Simulation summary

TiNbSi2 (Immm), (010) face, thickness t = 9.1 Å by LDA (VWN) => density of states within about 0.2 eV of the Fermi level 0.630 states/eV per atom
TiNbO4 (Cmmm), (100) face, thickness t = 13.2 Å by DFT-PBEsol => density of states within about 0.2 eV of the Fermi level 0.486 states/eV per atom
ordered Ta0.5Nb0.5N (Imm2) by vdW-DF-C09 (remark: doubtful) => density of states within about 0.2 eV of the Fermi level 0.067 states/eV per atom
Y2AlSi2 (Immm), (100) face, thickness t = 12.2 Å by revPBE => density of states within about 0.2 eV of the Fermi level 0.597 states/eV per atom
In3AsSb2 (P-3m1) by PBEsol+D3(BJ) => density of states within about 0.2 eV of the Fermi level 0.545 states/eV per atom
Na2AgSn (P63/mmc) by WC => density of states within about 0.2 eV of the Fermi level 0.568 states/eV per atom
ZrTe2 (P-3m1), free-standing 2D crystal, thickness of 3 layers by optB88-vdW => density of states within about 0.2 eV of the Fermi level 0.319 states/eV per atom
rock-salt InSe (Fm-3m), (110) face, thickness t = 10.5 Å by PW91 => density of states within about 0.2 eV of the Fermi level 0.399 states/eV per atom
D019 Fe3Ga, (0001) face, thickness t = 8.2 Å by DFT-r2SCAN => density of states within about 0.2 eV of the Fermi level 0.721 states/eV per atom, spin polarisation near the Fermi level -45.79 %, largest spin moment on one atom 2.753 μB
IrNiSi2, (010)-oriented film, thickness: approx. 12 Å, indexing: ordered cell by DFT-PBE => density of states within about 0.2 eV of the Fermi level 0.352 states/eV per atom
InAl2P3 (P3m1), free-standing 2D crystal, 1-layer slab by DFT-r2SCAN (remark: doubtful) => density of states within about 0.2 eV of the Fermi level 0.337 states/eV per atom
L10 CoPt (P4/mmm) by DFT-PBE => density of states within about 0.2 eV of the Fermi level 1.081 states/eV per atom, mean Fermi velocity 3.919 10⁵ m/s, spin polarisation near the Fermi level -62.46 %, largest spin moment on one atom 1.826 μB; vs experimental value: ordered moment = 1.7 μB (for Co, on a powder)
WMoC (P21/c), (001) surface, 9.1 Å film by DFT-PBEsol => density of states within about 0.2 eV of the Fermi level 0.614 states/eV per atom
AgCu2Al3 (P2/m), (110) face, thickness t = 4.8 Å by DFT-r2SCAN (remark: doubtful) => density of states within about 0.2 eV of the Fermi level 0.249 states/eV per atom
Ru, (111)-oriented film, ~11 Å thick by DFT-r2SCAN => density of states within about 0.2 eV of the Fermi level 1.193 states/eV per atom
rock-salt YAs, (001) face, thickness t = 17.5 Å by DFT-PBE => density of states within about 0.2 eV of the Fermi level 0.095 states/eV per atom
WTe2 (Pmn2_1), free-standing 2D crystal, thickness of 3 layers by r2SCAN+rVV10 => density of states within about 0.2 eV of the Fermi level 0.168 states/eV per atom
CoPd2Ni (Pmm2) by DFT-PBEsol => density of states within about 0.2 eV of the Fermi level 1.067 states/eV per atom, mean Fermi velocity 2.962 10⁵ m/s, spin polarisation near the Fermi level -72.47 %, shear modulus (Hill average) 80.98 GPa, Young's modulus (Hill average) 215.4 GPa, largest spin moment on one atom 1.933 μB
InBi, (100)-oriented film, approx. thickness 10 Å, Sb instead of the outermost Bi by PBEsol+D3(BJ) => density of states within about 0.2 eV of the Fermi level 0.349 states/eV per atom
TiZnTe4 (P2/m), (100) face, thickness t = 5.9 Å by DFT-PBEsol => density of states within about 0.2 eV of the Fermi level 0.357 states/eV per atom
NbSeTe (P63mc), sheet, 1 layer by DFT (LDA) => density of states within about 0.2 eV of the Fermi level 1.052 states/eV per atom
Ti2CoNiSi2 (Pmn21), (100) surface, 3.7 Å film by PW91 => density of states within about 0.2 eV of the Fermi level 0.857 states/eV per atom
LaSbTe (P4/nmm), (100) face, thickness t = 10.9 Å by DFT (LDA) => density of states within about 0.2 eV of the Fermi level 0.440 states/eV per atom
TiTaSi4 (Amm2), (010) face, thickness t = 7.1 Å by DFT-PBEsol => density of states within about 0.2 eV of the Fermi level 0.449 states/eV per atom
PdAu2, (001) film, about 12 Å thick by r2SCAN+SOC => density of states within about 0.2 eV of the Fermi level 0.406 states/eV per atom
SnSTe (P3m1), free-standing 2D crystal, 1-layer slab by LDA (VWN) => density of states within about 0.2 eV of the Fermi level 0.400 states/eV per atom
Zr2Au (I4/mmm), (100) face, thickness t = 5.0 Å by r2SCAN+rVV10 => density of states within about 0.2 eV of the Fermi level 1.350 states/eV per atom
IrSn2 (Fm-3m) by WC => density of states within about 0.2 eV of the Fermi level 0.436 states/eV per atom, mean Fermi velocity 7.584 10⁵ m/s
EuSnN2 (P3m1), (11-20) surface, 3.8 Å film by DFT-PBE (remark: doubtful) => density of states within about 0.2 eV of the Fermi level 1.147 states/eV per atom, spin polarisation near the Fermi level 77.16 %
HfNbC2, (11-20)-oriented film, ~8 Å slab cut parallel to {110} of the cubic parent structure, with Ta occupying the outermost Nb sites by DFT-PBEsol => density of states within about 0.2 eV of the Fermi level 0.298 states/eV per atom
ScTaGe4 (F222), (110) face, thickness t = 6.7 Å by DFT (LDA) => density of states within about 0.2 eV of the Fermi level 0.471 states/eV per atom
Fe2Ni (I4/mmm), (110) face, thickness t = 6.9 Å by DFT-PBEsol => density of states within about 0.2 eV of the Fermi level 1.090 states/eV per atom, spin polarisation near the Fermi level -55.71 %, largest spin moment on one atom 2.831 μB